First-principles data

compound; space group; system; functional; remark; result; measured
RuCoAl; Cmcm; +3% biaxial strain in the (001) plane; DFT (LDA); -; "density of states within about 0.2 eV of the Fermi level 1.032 states/eV per atom; spin polarisation near the Fermi level -22.03 %; largest spin moment on one atom 1.520 μB"; -
Pt2NiCuAl5; P3m1; at 3 GPa; DFT (PBE); -; density of states within about 0.2 eV of the Fermi level 0.513 states/eV per atom; -
tetragonal Ca2MoFeSi2 (calcium molybdenum iron silicide); P-4m2, No. 115; under an applied pressure of 1.5 GPa; optB88-vdW; -; "density of states within about 0.2 eV of the Fermi level 0.679 states/eV per atom; spin polarisation near the Fermi level 25.83 %; largest spin moment on one atom 2.039 μB"; -
Zr2AlC MAX phase; P63/mmc; +0.5% uniaxial strain along [0001]; WC; -; density of states within about 0.2 eV of the Fermi level 0.345 states/eV per atom; -
MgZrRuGa; F-43m; -; DFT (r2SCAN); -; "density of states within about 0.2 eV of the Fermi level 0.575 states/eV per atom; mean Fermi velocity 4.610 10⁵ m/s"; -
rhombohedral AlBAsSb; R3m, No. 160; (0001) biaxial strain, ε = +1.5%; DFT (PBE); -; "density of states within about 0.2 eV of the Fermi level 0.158 states/eV per atom; mean Fermi velocity 3.684 10⁵ m/s; energy relative to the unstrained cell 2.713 meV/atom; mean in-plane stress, positive in tension 1.374 GPa"; -
orthorhombic Ba-In-Bi compound Ba2InBi; Amm2, No. 38; [100]–[001] shear strain: +3.6%; DFT (r2SCAN); -; "density of states within about 0.2 eV of the Fermi level 0.513 states/eV per atom; mean Fermi velocity 3.371 10⁵ m/s"; -
cubic Cd-Pd-Al compound CdPdAl2; Fm-3m, No. 225; -; DFT (r2SCAN); -; "density of states within about 0.2 eV of the Fermi level 0.457 states/eV per atom; mean Fermi velocity 7.185 10⁵ m/s"; -
orthorhombic La-Zn-Sn compound LaZnSn; Ima2, No. 46; uniaxial [010] strain of +1.6%; DFT (PBEsol); -; density of states within about 0.2 eV of the Fermi level 0.569 states/eV per atom; -
tetragonal SrCaVO4 (strontium calcium vanadium oxide); I4mm, No. 107; [001]–[110] shear strain: +6.75%; DFT (LDA); -; "density of states within about 0.2 eV of the Fermi level 0.326 states/eV per atom; spin polarisation near the Fermi level 78.76 %; largest spin moment on one atom 0.670 μB"; -
orthorhombic Fe-Cu-Ni compound Fe2CuNi5; Pmmm, No. 47; (001) biaxial strain, ε = -0.5%; RPBE; -; "density of states within about 0.2 eV of the Fermi level 0.720 states/eV per atom; spin polarisation near the Fermi level -51.45 %; largest spin moment on one atom 2.944 μB"; -
trigonal Sn4Si3C; P3m1, No. 156; -; DFT (r2SCAN); -; density of states within about 0.2 eV of the Fermi level 0.073 states/eV per atom; -
CsCl-type SnSb; Pm-3m; -; DFT (r2SCAN); -; "density of states within about 0.2 eV of the Fermi level 0.575 states/eV per atom; energy relative to the P6/mmm structure 109.4 meV/atom"; -
tetragonal PtGe3Se3Te; P4/mmm, No. 123; uniaxial [110] strain of +2%; DFT (PBEsol); doubtful; density of states within about 0.2 eV of the Fermi level 0.251 states/eV per atom; -
hexagonal Mg2PTe2; P6_3/mmc, No. 194; -; optB88-vdW; doubtful; density of states within about 0.2 eV of the Fermi level 0.696 states/eV per atom; -
Heusler MnPd2Sb; Fm-3m; -; DFT (PBE); -; "density of states within about 0.2 eV of the Fermi level 0.421 states/eV per atom; mean Fermi velocity 5.556 10⁵ m/s; spin polarisation near the Fermi level -17.58 %; largest spin moment on one atom 3.989 μB; Drude plasma energy (mean over directions) 4.943 eV; resistivity times mean free path, ρλ (mean over directions) 14.14 10⁻¹⁶ Ω m²"; ordered moment = 4.4 μB (for Mn, magnetic and neutron diffraction study)